crystal	symmetry	system	functional	remark	computed band gap [eV]	lab value
AlScLa2O6	I4/m, No. 87	under biaxial strain of +1.6% in the (001) plane	HSE06 hybrid DFT	-	5.13	-
Ru2LaKO6	Imm2, No. 44	-	DFT (PBEsol)	-	0.00	-
Ga3PAs2	P3m1	-	HSE06 hybrid DFT	-	1.55	-
Zr3C2	P63/mmc, No. 194	pressurized to 4 GPa	DFT (PBE)	-	0.00	-
ordered InSe0.5S0.5	-	two-dimensional (2D) nanosheet	PBE0@PBE	-	3.19	-
Sn2LaNaO6	Fm-3m, No. 225	-	HSE06@PBE	-	3.47	-
ordered Ge0.75Si0.25O2	Immm, No. 71	-2.4% uniaxial strain parallel to [100]	DFT (PBE)	-	2.22	-
Au2SbBi	P4/mmm	-	DFT-LDA	-	0.00	-
ordered CdSn0.5Ge0.5S2	-	two-dimensional (2D) nanosheet	DFT-LDA	-	0.00	-
GeMn2O4	Fd-3m, No. 227	-	DFT (PBE)	not the ground state	0.00	-
TeGeO4	Cmmm, No. 65	-	PBE+D3	-	0.55	-
MoCo2Al	Fm-3m	-3% uniaxial strain along [001]	DFT-LDA	-	0.00	-
cubic perovskite CaSnO3	Pm-3m	at 4 GPa	GW (G₀W₀@PBE)	-	3.82	CaSnO3 (orthorhombic perovskite) at ambient pressure: band gap 4.4 eV
NiFeSi2	Pmn21, No. 31	-	DFT (PBE)	-	0.00	-
ordered HgSe0.25Te0.75	P-43m, No. 215	uniaxially strained by -3.6% along [111], zero transverse strain	PBE0	doubtful: the step to a band edge, which was taken from another method's bands, may not hold here	0.81	-
CdCaF4	P4/mmm, No. 123	under biaxial strain of -1.6% in the (100) plane	MS2	-	4.40	-
Pd2SeS3	Pc	+1.6% biaxial strain in the (001) plane	TPSS	-	0.00	-
ordered Ge0.5Si0.5O2	C2221, No. 20	-	r2SCAN meta-GGA	-	5.23	-
stannite-type CZSiS	-	-	DFT-LDA	-	1.32	Cu2ZnSiS4 (orthorhombic, wurtzite-derived, Pmn21): band gap 3.04 eV
CdBaAsF	P4/nmm, No. 129	-	WC	-	0.90	-
Mg2TiGeO6	R3	at 15 GPa	r2SCAN meta-GGA	-	3.99	-
PbSb2O6	P-31m	+2.4% biaxial strain in the (10-10) plane, other dimensions held	rev-vdW-DF2	-	1.49	unstrained PbSb2O6 (P-31m): band gap 3.54 eV (powder, UV-vis diffuse reflectance)
BN (boron nitride)	P-6m2, No. 187	under biaxial strain of +3% in the (0001) plane	HSE06@PBE	-	5.51	unstrained BN (P-6m2): optical gap 6.04 eV (deep-UV cryogenic micro-photoluminescence of the exciton)
ScGaAl2O6	R3	-	HSE06 hybrid DFT	-	6.48	-